Computed values

Q: What does DFT-r2SCAN give for hexagonal Mg2InN in P63/mmc?
A: The mass per unit volume is 4.35 g/cm^3, the E_hull (compound itself excluded from the hull) is 55 meV/atom, the cohesive energy of the solid is 3.22 eV/atom and the DOS at EF is 0.26 per eV per atom.

Task: estimate the r2SCAN+rVV10 result for tetragonal BaLa2ZnTeSe4 in I4/mcm.
Answer: K0 52 GPa

Task: estimate the DFT-r2SCAN result for tetragonal VCu in P4/nmm.
Answer: maximum magnetic moment on an individual atom 0.83 μB, saturation magnetization 0.00 T, magnitude of the spin polarisation of the Fermi-level density of states 0.00 % and FM stabilisation energy against the most favourable competing order -9 meV per magnetic atom

Q: What does DFT-r2SCAN give for triclinic Fe4GeAs3Te4 in P1?
A: The ΔEf is -0.1 eV/atom.

Task: estimate the vdW-DF3-opt2 result for tetragonal ordered Ba2Zr0.8Ti0.2S4 in I4/m.
Answer: mass per unit volume 4.28 g/cm^3 and E_hull (compound itself excluded from the hull) 5 meV/atom

Q: What does r2SCAN+rVV10 give for monoclinic SnOF2 in C2/c?
A: The mean atomic volume is 13 Å^3/atom.

Q: What does DFT-r2SCAN give for orthorhombic KEuF4 in Pnma?
A: The mass per unit volume is 5.10 g/cm^3, the E_hull (compound itself excluded from the hull) is -10 meV/atom and the cohesive energy of the solid is 4.79 eV/atom.

Task: estimate the r2SCAN+rVV10 result for B2PoF6 in P31.
Answer: net spin moment 0.0 μB per atom

Q: What does DFT-r2SCAN give for O_i in monoclinic NbSb2 in C2/m?
A: The total magnetic moment of the cell with one extra O atom relative to the pristine cell is 0.00 μB.

Q: What does DFT-r2SCAN give for tetragonal Rb2PtH4 in P42/mnm?
A: The K0 is 16 GPa.

Task: estimate the DFT-r2SCAN result for orthorhombic Gd2Zr2O7 in Pmm2 (remark: the magnetic order is undecided).
Answer: net spin moment 0.0 μB per atom

Task: estimate the r2SCAN+rVV10 result for the (001) surface of In2Te5 in Cc.
Answer: semilocal electron affinity χ = E_vac − EC 3.90 eV and VBM depth below vacuum (semi-local functional) 5.02 eV

Task: estimate the DFT-r2SCAN result for the rhombohedral Ta5Au4C3(0001) surface in R-3m.
Answer: O adsorption energy (r2SCAN) 1.93 eV

Task: estimate the DFT-r2SCAN result for V12O19 in P-1.
Answer: mass per unit volume 4.86 g/cm^3, E_hull (compound itself excluded from the hull) 73 meV/atom, cohesive energy of the solid 6.14 eV/atom and DOS at EF 0.13 per eV per atom

Task: estimate the DFT-r2SCAN result for cubic KCuGe in P213.
Answer: mean atomic volume 24 Å^3/atom

Task: estimate the the study of doping limits (r2SCAN+rVV10, against HSE06's band edges) result for monoclinic Ag2HgSiTeSe3 in Cm.
Answer: n-type doping limit below the conduction band minimum 0.26 eV, p-type Fermi level limit above Ev 0.17 eV and min(n-type doping limit below CBM, p-type doping limit above VBM) 0.17 eV

Q: What does r2SCAN+U give for trigonal NiAs2O6 in P-31m?
A: The net spin moment is 0.0 μB per atom.

Q: What does DFT-r2SCAN give for interstitial H in L12 Fe3Ga in Pm-3m?
A: The binding energy of an extra hydrogen atom to the host lattice is 0.18 eV, the relaxation volume of one H interstitial is 1.6 Å³, the total magnetic moment of the cell with one extra H atom relative to the pristine cell is -0.26 μB and the loss of net moment upon insertion of a single hydrogen atom is 0.26 μB.

Task: estimate the r2SCAN+rVV10 result for monoclinic LaSbS3 in P21/c.
Answer: K0 30 GPa

Task: estimate the r2SCAN+rVV10 result for CsNdTe2 in R-3m.
Answer: mass per unit volume 5.38 g/cm^3 and E_hull (compound itself excluded from the hull) -101 meV/atom

Task: estimate the DFT-r2SCAN result for MgZr2N3 in Immm.
Answer: net spin moment 0.0 μB per atom

Q: What does DFT-r2SCAN give for orthorhombic Ce2ThO6 in Immm?
A: The computed bandgap energy is 2.1 eV.

Q: What does band alignment in G0W0 (on r2SCAN's bands) give for the triclinic TlRe2O8(0 0 1) surface in P-1?
A: The IP (G0W0, most stable surface) is 9.97 eV and the depth of the G0W0 quasiparticle conduction band edge below the vacuum level is 5.65 eV.

Q: What does DFT-r2SCAN give for trigonal SrAlGeH in P3m1?
A: The K0 is 54 GPa.

Task: estimate the DFT-r2SCAN result for the monoclinic Sc5Hf2B13(1 0 0) surface in Pm.
Answer: surface energy 2.6 J/m^2

Q: What does r2SCANh give for triclinic PbLu15W7ReO48 in P1?
A: The net spin moment is 0.0 μB per atom.

Task: estimate the DFT-r2SCAN result for CaSc4O6 in Cmcm.
Answer: mean atomic volume 12 Å^3/atom

Q: What does an estimate of Ce³⁺'s light (PBEsol ΔSCF and a learned potential's force constants) give for Sr3Al2N4 in Pnna?
A: The estimated Stokes shift of the Ce³⁺ emission is 0.20 eV and the estimated FWHM of each of the two Ce³⁺ emission bands at 300 K is 183 meV.

Task: estimate the DFT-r2SCAN result for the cubic Cu6Zn7Al4Se16(2 1 1) surface in I-43m (remark: may be polar).
Answer: surface energy 0.6 J/m^2

Q: What does r2SCAN+rVV10 give for the orthorhombic Cu3SbS3(1 0 0) surface in Pnma (remark: may be polar)?
A: The surface energy is 0.6 J/m^2.

Q: What does DFT-r2SCAN give for the tetragonal Hf9Pd4Au(1 1 0) surface in P4/mmm?
A: The work function φ is 3.9 eV.

Task: estimate the the study of a defect in HSE06 (on r2SCAN's structures) result for Na on Ca's site in CaUO4 in R-3m.
Answer: HSE06 donor ionization energy 2.53 eV, defect acceptor charge transition level (CTL) relative to EV from the HSE06 hybrid functional 1.27 eV and distance of the deepest charge transition level from the closer band edge, calculated with HSE06 1.27 eV